Crystal  Symmetry  System  experiment  Functional  Work function φ [eV]
CoFe  Cmmm  (010) surface, 4.0 Å film  -  DFT (PBEsol)  5.01
ε-Hf₃N₂  -  (112̄0) facet, 9.7 Å slab  -  DFT (PBE)  3.25
Ru₃Co₄  C2/m  (100) facet, 12.4 Å slab  -  DFT (PBE)  4.83
Mo₂Ga₅  P4/mbm  (100) facet, 4.6 Å slab  -  DFT (PBE)  4.24
hcp Zn  P63/mmc  (0001) surface, 7.4 Å film  work function 4.26 eV ((0001) face, photoelectric)  DFT (PBE)  4.22
ZrGa2-type TiAl₂  -  (100) facet, 5.9 Å slab  -  r2SCAN+D3(BJ)-ATM  4.22
La2Sn  P63/mmc  (10-10) surface, 4.9 Å film  -  DFT (PBE)  3.11
trigonal Te  P3₁21  (0001) facet, 10.0 Å slab  Te (P3121): work function 4.95 eV  DFT-LDA  4.54
TaNb2WO8  Cmm2  (010) surface, 3.5 Å film  -  r2SCAN meta-GGA  5.20
CoNi₂Si₆  Immm  (100) facet, 3.8 Å slab  -  r2SCAN meta-GGA  4.67
LaH2  -  (111) film, about 10 Å thick  -  DFT (PBEsol)  2.68
Co2NiSi6  I4/mmm  (101) surface, 11.1 Å film  -  DFT (PBE)  4.87